Simulation summary

hexagonal InGaSe2 (P-6m2) (-0.8% biaxial strain in the (0001) plane) was studied in PET-OMAD-S+D3(BJ) (machine-learned potential), where its volume equals 24.9 Å³ per atom.

rhombohedral WMn (R-3m) was studied in SCAN (remark: not the ground state; doubtful: it includes the strain energy of another functional's geometry), where its energy relative to the Cmm2 structure equals 225.3 meV/atom.

Within PBE+U, Cr3Co3O8 (R-3m) is found to have a largest spin moment on one atom of 2.920 μB.

Ta4MoC5 (R-3m) (+0.75% biaxial strain in the (10-10) plane) was studied in PBEsol, where its calculated band gap equals 0.00 eV.

trigonal Ga5Al3Se8 (P3m1) (+2.25% shear strain between [1-100] and [0001]) was studied in PBE+D3(BJ), where its calculated band gap equals 0.97 eV.

Within r²SCAN, B2 AuCd (Pm-3m) is found to have a volume of 18.8 Å³ per atom. When AuCd (Pm-3m) is measured, the volume is 18.30 Å³/atom (diffraction).

monoclinic SnPbSi4Ge6 (Pm) (-1.5% biaxial strain in the (010) plane) was studied in PET-OMat-S (machine-learned potential), where its energy relative to the unstrained cell equals 4.823 meV/atom and its mean in-plane stress, positive in tension equals -2.043 GPa.

Within PBEsol, trigonal TiWTaC3 (P3m1) (-0.5% biaxial strain in the (0001) plane) is found to have a strain normal to the (0001) plane of 0.420 %.

CdHgZnTe3 (P3m1) (-3.6% biaxial strain in the (0001) plane) was studied in PBE (remark: without LO-TO splitting), where its top optical phonon equals 169 cm⁻¹.

Within PBEsol, trigonal In2BSb3 (P-3m1) is found to have an energy of formation of 0.34 eV per atom.

Rb2NiC2O6 (Fdd2) was studied in r²SCAN, where its calculated gap between filled and empty bands at the mesh's k-points, which can be wider than the band gap (0 if under 0.1 eV) equals 1.59 eV.

Within PBEsol, rutile germanium oxide (P42/mnm) is found to have a density of 6.105 g/cm³, a mean distance to the nearest neighbour of 1.890 Å, a lattice constant a of 4.435 Å, a lattice constant c of 2.893 Å and a mean distance from the Ge site to its 6 nearest neighbours of 1.900 Å. Measurements on it find a density of 6.239 g/cm³ (α, tetragonal, 293 K) and a = 4.395, c = 2.859 Å (diffraction).